GGA-PBE predicts that LuIn₂GaO₆ (space group R3) (remark: doubtful) has a directional harmonic mean hole mass ⟨1/mh*⟩⁻¹ of 1.929 m_0.

GGA-PBEsol gives TiIr2PdSi4 (space group Pm) an average Pd-site bond length (6 nearest neighbors) of 2.518 angstrom.

r²SCAN gives cubic perovskite SrNbO3 (space group Pm-3m) (+1% biaxial strain in the (001) plane) a theoretical band gap of 0.00 eV.

GGA-PBE predicts that TiSiO₄ (space group C2) (+1.5% biaxial strain in (001), no Poisson relaxation) has an average nearest-neighbor distance of 1.695 angstrom, a smallest first-neighbour distance of titanium of 1.829 angstrom and a maximum distance from Ti to its first-shell neighbors of 1.834 angstrom.

GGA-PBEsol predicts that Ga₂O₃ (space group R3̄) has a bulk elastic modulus of 176 GPa. In the lab, Ga2O3 (C2/m) shows a bulk modulus of 182.6 GPa (single crystal, resonant ultrasound spectroscopy).

PET-OMat-S (machine-learned potential) predicts that AgCu2Co2 (space group R3m) has a volume of 12.7 Å3/atom.

GGA-PBEsol gives Ba₃TaTi₂O₉ (space group Cmmm) a DOS within ~0.4 eV of EF of 0.189 states/eV per atom, an arithmetic mean of the Voigt and Reuss shear moduli of 110.5 GPa and a polycrystalline Young's modulus (Hill) of 274.6 GPa.

GGA-PBEsol gives WRuIrCo (space group Pmmm) a volume of 13.2 Å3/atom.

rev-vdW-DF2 predicts that HfZr₂S₃Se₃ (space group P3m1) (-1.5% axial strain in the [112̄0] direction) has a directional harmonic mean hole mass ⟨1/mh*⟩⁻¹ of 0.277 m_0, a ΔE vs. the undeformed cell of 2.094 meV per atom and a tension-positive uniaxial stress of -1.840 GPa.

LDA predicts that Pt2Ru2GeSi (space group R3m) (remark: doubtful: it includes the strain energy of another functional's geometry) has a formation energy from the elements of -0.31 eV per atom.

HSE06@PBE predicts that Ca₂CdSnF₈ (space group P4mm) (in the Ca₂PbSnF₈ lattice) has a theoretical band gap of 3.50 eV.

r²SCAN gives Ga₂ScInO₆ (space group R3) (-2% equibiaxial strain in (0001)) a volume of 10.6 Å3/atom.